First-principles data

Compound & Space group & System & experimental value & Method & Remark & Computed band gap [eV] \\
\hline
Ga2Se3 & - & (010) film, about 12 Å thick & - & DFT (PBE) & - & 1.29 \\
rhombohedral In$_{2}$Al$_{3}$As$_{5}$ & R3m & - & - & DFT (LDA) & - & 0.58 \\
BN & P-6m2 & - & optical gap 6.04 eV (deep-UV cryogenic micro-photoluminescence of the exciton) & DFT (LDA) & - & 4.24 \\
tetragonal Fe$_{2}$CuNi & P4/mmm & - & - & DFT (LDA) & - & 0.00 \\
tetragonal Na$_{2}$BrCl & P4/mmm & (110) slab, 8.7 Å film & - & PBE0@PBE & - & 6.62 \\
tetragonal ZnS & P4$_{2}$/mnm & (001) slab, 7.6 Å film & bulk ZnS (zinc blende, F-43m): band gap 3.7 eV & DFT (PBEsol) & - & 2.63 \\
tetragonal CoNi$_{2}$Si$_{6}$ & I4/mmm & (100) slab, 5.7 Å film & - & DFT (LDA) & - & 0.00 \\
monoclinic AlB$_{3}$N$_{2}$P$_{2}$ & Cm & - & - & HSE06@PBE & - & 2.55 \\
2H-SiC & - & - & band gap 3.33 eV (optical) & HSEsol & - & 3.12 \\
monoclinic SnSi$_{2}$O$_{6}$ & C2 & - & - & DFT (PBEsol) & - & 3.32 \\
monoclinic In$_{5}$GaAs$_{5}$P & Pm & - & - & WC & - & 0.00 \\
tetragonal Mg$_{4}$Sb$_{2}$O & I4/mmm & - & - & DFT (PBEsol) & - & 0.15 \\
Mo & - & (001) film, about 8 Å thick, with W for the outermost Mo & - & DFT (PBEsol) & - & 0.00 \\
Cu2Sb-type MnAlGe & P4/nmm & (100) slab, 5.8 Å film & bulk MnAlGe (P4/nmm): band gap 0 eV (metallic, no gap) & DFT (LDA) & - & 0.00 \\
Mg6SiGe2 & Immm & - & - & DFT (r2SCAN) & - & 0.42 \\
orthorhombic Ga$_{5}$P$_{2}$As$_{3}$ & Imm2 & (100) slab, 7.9 Å film & bulk GaAs0.6P0.4 (alloy, F-43m): band gap 1.91 eV (300 K) & HSE06@PBE & - & 1.75 \\
rhombohedral In$_{2}$Ga$_{3}$As$_{5}$ & R3m & - & Ga0.6In0.4As (alloy, F-43m): band gap 0.9 eV (polycrystal, direct, n-type, extrapolated to 0 K, optical absorption) & DFT (PBEsol) & - & 0.00 \\
cubic HfNF & F$\bar{4}$3m & (110) slab, 16.3 Å film & - & PW91 & - & 3.16 \\
orthorhombic IrNiSi$_{2}$ & Pmm2 & (110) slab, 4.5 Å film & - & DFT (LDA) & - & 0.00 \\
tetragonal AgInSe$_{2}$ & - & (110) slab, 12.9 Å film & bulk AgInSe2 (I-42d): band gap 1.18 eV & PBEsol+D3(BJ)-ATM & - & 0.79 \\
Cu & Fm-3m & (111) surface, 22.6 Å film & bulk Cu (Fm-3m): band gap 0 eV (a metal, no gap) & PW91 & - & 0.00 \\
orthorhombic TaWN$_{2}$ & Pmn2$_{1}$ & - & - & DFT (PBEsol) & - & 0.00 \\
hexagonal AlBNAs & P$\bar{6}$m2 & - & - & r²SCAN+rVV10 & - & 0.83 \\
1T-SnSSe & - & - & SnSSe (alloy, P-3m1): band gap 1.59 eV (nanostructure, diffuse reflectance) & LDA (VWN) & - & 0.58 \\
NiSiAs & F-43m & (110) surface, 9.9 Å film & - & DFT (LDA) & - & 0.00 \\
orthorhombic ZrHf$_{3}$O$_{8}$ & Cmmm & - & - & HSE06@PBE & - & 5.70 \\
trigonal HgZnSSe & P3m1 & - & - & hybrid DFT (HSE06) & - & 0.83 \\
stishovite (SiO2) & P42/mnm & - & optical gap 8.75 eV (single crystal, 290 K, optical absorption threshold) & WC & - & 5.32 \\
orthorhombic RbNaLi$_{2}$O$_{2}$ & Pmn2$_{1}$ & - & - & HSEsol & - & 2.97 \\
CsKH2F4 & I422 & (100) surface, 5.9 Å film & - & HSE06@PBE & doubtful: the cells may differ in a second way, such as a distortion that only some of them made, so their differences needn't come from the stated change & 8.56 \\
zinc-blende BP & - & (110) slab, 6.4 Å film & bulk BP (zinc blende, F-43m): band gap 2.0 eV & HSE06@PBE & - & 1.43 \\
rhombohedral MgZnSe$_{2}$ & R3m & (11$\bar{2}$0) slab, 4.1 Å film & - & PBE+D3(BJ) & - & 2.97 \\